First-principles data

At the r²SCAN level, NaAuBaSe2 (space group P2/c) (remark: without LO-TO splitting) shows a top optical phonon of 235 cm-1.

At the r²SCAN level, InAlPAs (space group Pmm2) (-1.5% [001] uniaxial strain) (remark: without LO-TO splitting) shows a top optical phonon of 411 cm-1.

At the HSE06 level, CdSbO2I (space group P21/m) (remark: without LO-TO splitting) shows a top optical phonon of 576 cm-1.

At the MACE-MPA-0 (machine-learned potential) level, MgYIr2Ga2 (space group P-3m1) (biaxial ε_∥ = -2%, (0001) plane) (remark: without LO-TO splitting) shows a top optical phonon of 283 cm-1.

At the PET-MAD-S 1.6+D3(BJ) (machine-learned potential) level, TaRuP (space group F-43m) (remark: without LO-TO splitting) shows a top optical phonon of 306 cm-1.

According to r²SCAN, Cu3PSe4 (space group P-43m) (biaxial ε_∥ = +1%, (001) plane) (remark: without LO-TO splitting) has a top optical phonon of 316 cm-1.

At the PET-OMAD-S (machine-learned potential) level, Ba3SiO (space group Imma) (remark: without LO-TO splitting) shows a top optical phonon of 314 cm-1.

At the r²SCAN level, Sr2CaPd3Si6 (space group C2/m) (remark: doubtful: it relaxed to a cell whose proportions differ from the given one's by over 8%; without LO-TO splitting) shows a top optical phonon of 348 cm-1.

At the LDA level, PtAu (space group R-3m) (using the PtPd cell parameters) (remark: without LO-TO splitting) shows a top optical phonon of 233 cm-1.

At the optB88-vdW level, CdAt2 (space group R-3m) (under 0.5 GPa pressure) (remark: without LO-TO splitting) shows a top optical phonon of 120 cm-1.

According to PBEsol, CaIrO3-type MgGeO3 (+0.75% [010] uniaxial strain) (remark: without LO-TO splitting) has a top optical phonon of 725 cm-1. As measured, unstrained MgGeO3 (R-3) has a highest zone-centre phonon of 722 cm⁻¹ (powder, Raman and infrared spectroscopy).

According to PBEsol, LuTaN2O (space group Ima2) (remark: without LO-TO splitting) has a top optical phonon of 912 cm-1.

At the PBEsol level, L12 FePt3 (space group Pm-3m) (+1.6% biaxial strain in the (001) plane, other dimensions held) (remark: not the ground state; without LO-TO splitting) shows a top optical phonon of 179 cm-1.

At the PET-OMAD-S (machine-learned potential) level, TiNbW2N4 (space group Amm2) (remark: without LO-TO splitting) shows a top optical phonon of 623 cm-1.

At the MACE-MPA-0 (machine-learned potential) level, Zr4AgGa (space group I422) (-1.6% [100] uniaxial strain) (remark: without LO-TO splitting) shows a top optical phonon of 155 cm-1.

According to r²SCAN, ordered BeSe0.5Te0.5 (space group I-42d) (biaxial ε_∥ = +1.5%, (100) plane) (remark: without LO-TO splitting) has a top optical phonon of 559 cm-1.